Calculated properties

tetragonal InSc2YN4 (P4mm, no. 99) (under 5 GPa) was studied in PBE, where its me* equals 0.26 m_0.
brucite-type H2CdO2 ((0001)-plane biaxial strain: +1%) was studied in r2SCAN+D3(BJ), where its a-axis length equals 3.547 Å, its unit cell dimension c equals 4.524 Å, its density equals 4.933 g/cm³, its mean distance to the closest neighbouring atom equals 1.238 Å, its minimum first-shell coordination distance d_min of H equals 0.968 Å and its longest H bond length in the first coordination shell equals 0.968 Å. In experiments on unstrained H2CdO2 (C6 type (CdI2), P-3m1), a = 3.49, c = 4.69 Å. In experiments on unstrained H2CdO2 (hexagonal, P-3m1), the density is 4.79 g/cm³.
rhombohedral Pt2Ni3Fe5 (R-3m, no. 166) was studied in PET-OMat-S (machine-learned potential), where its lowest Γ-point phonon frequency excluding acoustic modes (imaginary reported as negative) equals -87.54 cm-1.
Ge3Si3N8 (Pm) (+2% uniaxial strain along [001]) was studied in PBE, where its longest N bond length in the first coordination shell equals 1.880 Å and its mean lateral strain ε_lat equals -0.567 %.
K3Cl2Br (P-3m1) (+2% biaxial strain in the (0001) plane, other dimensions held) was studied in PBE, where its hole effective mass (harmonic mean over directions) equals 1.485 m_0.
Within SevenNet-l3i5 (machine-learned potential), trigonal ZnMgO2 (P3m1, no. 156) ((0001)-plane biaxial strain: +1.5%) is found to have a volume of 12.5 Å³/atom.
ZnO (F-43m) (-3% uniaxial strain along [111]) was studied in PBEsol, where its a-axis length equals 4.542 Å, its density equals 5.774 g/cm³, its mean distance to the closest neighbouring atom equals 1.966 Å, its minimum first-shell coordination distance d_min of Zn equals 1.966 Å, its longest Zn bond length in the first coordination shell equals 1.968 Å and its mean lateral strain ε_lat equals 0.933 %. Measurements on unstrained ZnO (hexagonal, P63mc) find a density of 5.66 g/cm³. Measurements on unstrained ZnO (zinc-blende, F-43m) find a = 4.47 Å.
Within PET-MAD-S 1.6 (machine-learned potential), YScAl4N6 (Cm) (-0.75% biaxial strain in the (001) plane) is found to have a volume of 10.0 Å³/atom.
Within HSE06, hexagonal La2O3 (P6/mmm, no. 191) (starting from the P321 structure) is found to have a calculated direct band gap of 3.274 eV. When La2O3 (C-form, Ia-3) is measured, the optical gap is 5.6 eV (film, onset of strong absorption, UV absorption edge).
orthorhombic Fe3RuW2 (Ama2, no. 40) ((010)-plane biaxial strain: -0.5%) was studied in MACE-MPA-0 (machine-learned potential), where its elastic strain energy equals 0.836 meV/atom and its ⟨σ∥⟩ (tension positive) equals -2.112 GPa.
Within GFN1-xTB (tight binding), Rh (Fm-3m) is found to have a Voigt–Reuss–Hill shear modulus of 88.99 GPa, a Hill-averaged Young's modulus of 231.6 GPa, a C11 of 302.7 GPa, a C12 of 139.5 GPa, a C44 of 94.29 GPa and a Poisson's ratio (Hill) of 0.301. As measured, it has a shear modulus of 149 GPa, a Young's modulus of 373 GPa (fcc), a C11 of 413 GPa (fcc, 300 K), a C12 of 194 GPa (single crystal), a C44 of 184.1 GPa (single crystal, 300 K) and a Poisson's ratio of 0.27.
tetragonal AuInSb2 (P-4m2, no. 115) was studied in PBEsol+D3(BJ), where its volume equals 30.3 Å³/atom.
tetragonal V4CaCs2O12 (P4/mmm, no. 123) was studied in PBE+U, where its a-axis length equals 7.917 Å and its unit cell dimension c equals 5.623 Å.
CrSnO4 (Cmmm) was studied in MACE-MPA-0 (machine-learned potential), where its volume equals 11.3 Å³/atom.
Within PET-OMat-S+D3(BJ) (machine-learned potential), trigonal CuScTe2 (P3m1, no. 156) is found to have a volume of 25.1 Å³/atom.
Within PBEsol, InSe (Pnnm) is found to have a Debye temperature derived from elastic moduli of 195.6 K. Experiment gives InSe (hexagonal) a Debye temperature of 190 K.
tetragonal Nb2LuLaO8 (I-4, no. 82) was studied in SevenNet-l3i5+D3(BJ) (machine-learned potential) (remark: without LO-TO splitting), where its highest-frequency Γ mode without LO–TO splitting equals 773 cm-1.
orthorhombic Zn3CdMg2O6 (Pmmm, no. 47) ((001)-plane biaxial strain: -0.8%) was studied in PBE0@PBE, where its calculated VBM–CBM gap equals 3.32 eV.
Within PBE, cubic Mg3P2 (Pn-3m, no. 224) is found to have a volume of 21.9 Å³/atom. As measured, Mg3P2 (Pn-3m) has a volume of 20.75 Å³/atom (diffraction).
Within PBEsol, Na2Mg2GeSe (Pmm2) is found to have a DOS within ~0.2 eV of EF of 0.247 states/eV per atom.
Within r2SCAN, Hf3ZrO8 (P1) (+4.5% shear strain between [010] and [001]) is found to have a me* of 1.52 m_0.
Within MACE-MPA-0 (machine-learned potential), rhombohedral SnPbS2 (R-3m, no. 166) is found to have a volume of 26.2 Å³/atom.
Within PET-OMat-S (machine-learned potential), tetragonal Al4Ni3Pt (P4/mmm, no. 123) ((100)-plane biaxial strain: +2%) is found to have a volume of 12.9 Å³/atom.
elpasolite Cs2NaBiF6 (Fm-3m) (on the lattice of Cs2NaYF6) was studied in PBE, where its me* equals 8.77 m_0.